Computed values

Formula & Space group & Case & Theory & Remark & Result & measured \\
\hline
Rb$_4$GaVF$_{12}$ & #164 & uniaxial strain ∥ [0001]: -3% & HSE06 & - & computed band gap 2.71 eV & - \\
AlGaB2N4 & Amm2 & -1% uniaxial strain along [001] & PBEsol & - & low-frequency dielectric constant 10.4 & - \\
Nb$_3$VO$_8$ & #65 & - & r2SCAN & not the ground state & longest O bond length in the first coordination shell 2.094 Å & - \\
ScB$_2$N$_3$ & #8 & - & LDA & - & computed band gap 0.27 eV & - \\
spinel Co$_2$SiO$_4$ & - & +1.5% (001) biaxial strain & rigid-ion Morse (force field) & - & atomic volume 9.9 Å^3/atom & unstrained Co2SiO4 (Pnma): volume = 10.54 Å³/atom (diffraction) \\
4H-SiC & - & uniaxial strain ∥ [1$\bar{1}$00]: +2.4% & GFN1-xTB (tight binding) & - & atomic volume 11.5 Å^3/atom & unstrained SiC (R3m): volume = 10.35 Å³/atom (diffraction) \\
SrPbHf$_2$O$_6$ & #38 & -2.4% strain along [010], no Poisson relaxation & r2SCAN+rVV10 & - & computed band gap 3.90 eV & - \\
Heusler LiAg$_2$Sn & - & - & PBE & - & lowest ω$_{opt}$(Γ) (< 0 if imaginary) 80.64 cm-1 & - \\
ordered Si$_{0.5}$Ge$_{0.5}$ & #51 & under 6 GPa & PBE & - & computed lowest direct bandgap 0.479 eV & - \\
InS & - & 2D sheet, ΔL/L$_0$ = +1.5% along the in-plane direction orthogonal to a shortest lattice vector, other dimensions clamped & r2SCAN & - & CBM depth below vacuum 4.62 eV & - \\
NiAs-type MoN & - & uniaxial strain ∥ [0001]: -4.5% & PBEsol & - & electronic density of states near the Fermi level (within about 0.2 eV) 0.457 states/eV per atom; average Fermi velocity 6.846 10⁵ m/s; E$_{strain}$ 44.77 meV per atom; applied uniaxial stress (σ > 0 for tension) -32.47 GPa & - \\
Ga$_2$AlN$_3$ & #156 & under 3 GPa & PET-OMat-S (machine-learned potential) & - & atomic volume 11.2 Å^3/atom & - \\
Zn$_2$CrMn$_2$O$_8$ & #31 & - & PBE+U & - & unit-cell parameter a 5.834 Å; unit cell dimension b 5.059 Å; c lattice constant 9.455 Å & - \\
Hf3ZrO8 & P-4m2 & -1.5% biaxial strain in the (100) plane & HSE06@PBE & - & computed lowest direct bandgap 6.267 eV & - \\
ordered Cd$_{0.5}$Zn$_{0.5}$Se & #186 & - & PBEsol & - & unit-cell parameter a 4.130 Å; c lattice constant 13.67 Å; crystallographic density D$_x$ 5.523 g/cc; mean NN distance 2.493 Å; distance from selenium to the closest atom in its first coordination shell 2.440 Å; longest Se bond length in the first coordination shell 2.624 Å & - \\
HgB$_2$TiO$_6$ & #148 & -1.5% (0001) biaxial strain & PBEsol & - & relative change in the (0001) interplanar spacing 2.230 % & - \\
In$_2$AlAsSb$_2$ & #156 & under biaxial strain of +3% in the (0001) plane, other dimensions fixed & HSE06 & doubtful: the gap is so narrow that the bands may be crossed or inverted & computed lowest direct bandgap 0.075 eV & - \\
SrSbSe2F & - & sheet & vdW-DF-C09 & - & ionization potential 5.05 eV & - \\
ScInGaAlO$_6$ & #146 & +3% (0001) biaxial strain & GW (G0W0@PBE) & - & computed band gap 4.26 eV & - \\
Ti$_2$Nb$_3$N$_5$ & #166 & +0.5% (11$\bar{2}$0) biaxial strain & PBE & - & unit-cell parameter a 3.070 Å; c lattice constant 38.31 Å; crystallographic density D$_x$ 7.111 g/cc; mean NN distance 2.159 Å; distance from nitrogen to the closest atom in its first coordination shell 2.118 Å; longest N bond length in the first coordination shell 2.226 Å & - \\
MgSn3O4 & P4mm & - & PBE+D3(BJ) & - & harmonic mean of the directional hole effective masses 1.110 m0 & - \\
CsCl-type RuSi & Pm-3m & - & r2SCAN & - & bulk modulus K 284 GPa & - \\
Li$_2$Co$_3$VO$_8$ & #166 & - & PBEsol & - & computed lowest direct bandgap 0.220 eV & - \\
ordered Sn$_{0.25}$Si$_{0.75}$ & #160 & - & PBEsol & - & atomic volume 23.3 Å^3/atom & - \\